{"formula": "Al2Au2Sr", "sg": "P4/nmm, tetragonal", "xc": "MACE-MPA-0 (machine-learned potential)", "volume [Å³ per atom]": 21.8}
{"formula": "CuIr3Ti2Si4", "sg": "P-4m2, tetragonal", "xc": "PET-OMat-S (machine-learned potential)", "volume [Å³ per atom]": 15.0}
{"formula": "Cd6PbZn3S2Te8", "sg": "P1, triclinic", "xc": "PBEsol", "volume [Å³ per atom]": 30.9}
{"formula": "Nb7Ta3", "sg": "C2/m, monoclinic", "case": "+1% biaxial strain in the (010) plane", "xc": "PET-MAD-S 1.6 (machine-learned potential)", "volume [Å³ per atom]": 18.3}
{"formula": "Ce2N2Cl5", "sg": "Cmmm, orthorhombic", "case": "at 2 GPa", "xc": "PBEsol", "volume [Å³ per atom]": 24.3}
{"formula": "Co3FeB4", "sg": "Pm, monoclinic", "case": "-0.75% uniaxial strain along [010]", "xc": "PET-OMat-S (machine-learned potential)", "volume [Å³ per atom]": 7.8}
{"formula": "SnSiO4", "sg": "P312, trigonal", "case": "P312 order with 12% unlike pairs", "xc": "rigid-ion Morse (force field)", "volume [Å³ per atom]": 20.2}
{"formula": "GeAs2Te4", "sg": "R-3m, rhombohedral", "case": "+2% uniaxial strain along [11-20]", "xc": "rev-vdW-DF2", "volume [Å³ per atom]": 28.0}
{"formula": "PtHfGe", "sg": "Pnma, orthorhombic", "case": "+1% biaxial strain in the (010) plane", "xc": "HSE12s", "volume [Å³ per atom]": 16.9}
{"formula": "Pb5S2SeTe2", "sg": "I4mm, tetragonal", "case": "+1.6% biaxial strain in the (110) plane", "xc": "LAK", "volume [Å³ per atom]": 34.4}
{"formula": "RhRu2Fe", "sg": "I-4m2, tetragonal", "xc": "r²SCAN", "remark": "not the ground state", "volume [Å³ per atom]": 13.3}
{"formula": "MgCoGaO4", "sg": "Imma", "xc": "r²SCAN", "volume [Å³ per atom]": 9.7}
{"formula": "RhSrBaGe", "sg": "R3m, rhombohedral", "case": "-3% biaxial strain in the (0001) plane", "xc": "PET-OMat-S (machine-learned potential)", "volume [Å³ per atom]": 34.2}
{"formula": "B2 AuTi", "sg": "Pm-3m, cubic", "case": "at 5 GPa", "experimental value": "AuTi (Pm-3m) at ambient pressure: volume 17.23 Å³/atom (diffraction)", "xc": "CHGNet 0.3.0 (machine-learned potential)", "volume [Å³ per atom]": 16.6}
{"formula": "Zn2SnGeAsSb3", "sg": "P1", "xc": "CHGNet 0.3.0 (machine-learned potential)", "volume [Å³ per atom]": 29.1}
{"formula": "PtTiSi2", "sg": "Pmmm, orthorhombic", "xc": "r²SCAN", "volume [Å³ per atom]": 14.1}
{"formula": "Pb4SSe2Te", "sg": "P2/m, monoclinic", "xc": "GFN1-xTB (tight binding)", "volume [Å³ per atom]": 26.3}
{"formula": "Al2CdO4", "sg": "P-42m, tetragonal", "xc": "PBEsol", "volume [Å³ per atom]": 13.1}
{"formula": "YAlCO", "sg": "R-3m", "xc": "r²SCAN", "volume [Å³ per atom]": 13.4}
{"formula": "CH4N2S", "sg": "P21212, orthorhombic", "xc": "rVV10", "volume [Å³ per atom]": 10.7}
{"formula": "C18H12", "sg": "C2/c", "case": "at 0.5 GPa", "experimental value": "C18H12 (C2/c) at ambient pressure: volume 9.49 Å³/atom (125 K, diffraction)", "xc": "HSE06+D3", "volume [Å³ per atom]": 9.1}
{"formula": "Ag2Cu2Rh3", "sg": "I4mm, tetragonal", "xc": "r²SCAN", "volume [Å³ per atom]": 14.1}
{"formula": "CaSr2NSb", "sg": "Imma, orthorhombic", "xc": "SevenNet-0+D3(BJ) (machine-learned potential)", "volume [Å³ per atom]": 25.6}
{"formula": "PtNiTa", "sg": "C2/m, monoclinic", "xc": "CHGNet 0.3.0 (machine-learned potential)", "volume [Å³ per atom]": 14.8}